compound	space group	system	theory	remark	result	lab value
C40H42	P-1	at 1 GPa	rVV10	-	cell volume per atom 8.3 Å³ per atom	C40H42 (P-1) at ambient pressure: volume = 9.01 Å³/atom (100 K, diffraction)
MgHgPb₂As₄	I-4, #82	-	r2SCAN	-	G_Hill 20.32 GPa; isotropic Young's modulus in the Voigt–Reuss–Hill (VRH) scheme 53.43 GPa; elastic modulus C11 64.09 GPa; elastic modulus C12 40.50 GPa; elastic modulus C13 39.41 GPa; elastic modulus C33 65.88 GPa	-
arsenic monosulfide (AsS)	C2/c, #15	-	HSE06+D3(BJ)	-	calculated band-gap energy 2.11 eV	AsS (realgar, P21/c): optical gap = 2.4 eV (photoconductivity)
Mn₂AgAl₃	P4/mmm, #123	uniaxial strain ∥ [001]: -4.5%, transverse dimensions constant	PBEsol	-	average nearest-neighbour interatomic distance 2.548 Å; minimum distance from Mn to its nearest neighbors 2.498 Å; distance from Mn to its farthest first-shell neighbor 2.775 Å	-
rubidium ferrate (Rb₂FeO₄)	Cmcm, #63	spin polarization neglected	MS2	doubtful: it includes the strain energy of another functional's geometry	ΔE relative to the FM-initialized calculation 864.2 meV per Fe atom	-
Fe₃Co₄	R3, #146	-	PBEsol	-	cell volume per atom 10.8 Å³ per atom	-
Na₂CdSiSe₃Te	Cm, #8	P = 0.5 GPa	PBEsol	-	cell volume per atom 26.6 Å³ per atom	-
3R-LaCuO₂	-	biaxially strained by -1.5% in the (11-20) plane	PBEsol	-	E_strain 4.928 meV atom⁻¹; avg. in-plane stress (+ = tension) -3.003 GPa	-